Within MS2, Ir1 Re3 [I4/mmm] (+2% biaxial strain in the (001) plane) is found to have an electronic DOS in a window of about ±0.2 eV centered on the Fermi energy of 0.806 states/eV per atom and an average Fermi velocity of 5.367 10⁵ m/s.

Within r2SCAN, LuInSi2O7 [C2] is found to have a volumetric mass density of 5.642 g/cc, a mean nearest-neighbour distance of 1.725 Å, a cell length a of 6.706 Å, a cell parameter along the b axis of 8.725 Å, a c of 4.712 Å and a conventional unit-cell parameter β of 102.1 °.

Lu1 Rb1 Se1 Te1 [Pmm2] (on the lattice of CsLuSeTe) was studied in PBE (remark: doubtful), where its directionally averaged hole effective mass (harmonic mean) equals 0.909 m_0.

Within revPBE, fluorite calcium fluoride (remark: without LO-TO splitting) is found to have a highest-frequency Γ mode without LO–TO splitting of 293 cm^-1. When it is measured, the highest zone-centre phonon is 323 cm⁻¹ (fluorite, single crystal, 300 K, Raman spectroscopy).

Co1 O2 Zn1 [P3m1] was studied in PET-OMat-S (machine-learned potential) (remark: not the ground state), where its Hill-averaged shear modulus G$_{H}$ equals 35.32 GPa, its isotropic Young's modulus in the Voigt–Reuss–Hill (VRH) scheme equals 97.29 GPa, its second-order elastic constant C$_{11}$ equals 183.3 GPa, its second-order elastic constant C$_{12}$ equals 118.8 GPa, its second-order elastic constant C$_{13}$ equals 97.31 GPa and its second-order elastic constant C$_{33}$ equals 197.0 GPa.

Cu3TeS3Cl [R3m] (+1.6% biaxial strain in the (0001) plane) was studied in r2SCAN, where its atomic volume equals 21 Å^3/atom. Measurements on unstrained Cu3TeS3Cl (R3m) find a volume of 20.34 Å³/atom (293 K, diffraction).

O9 Pb3 Ru2 Sn1 [P4/mmm] was studied in PBEsol, where its cell length a equals 3.987 Å, its c equals 11.94 Å, its volumetric mass density equals 9.505 g/cc, its mean nearest-neighbour distance equals 2.132 Å, its shortest Ru–neighbor distance in the first coordination shell equals 1.929 Å and its maximum first-shell bond length around ruthenium equals 1.993 Å.

Cd1 S2 Sn1 [P4/mmm] was studied in rVV10, where its atomic volume equals 23 Å^3/atom.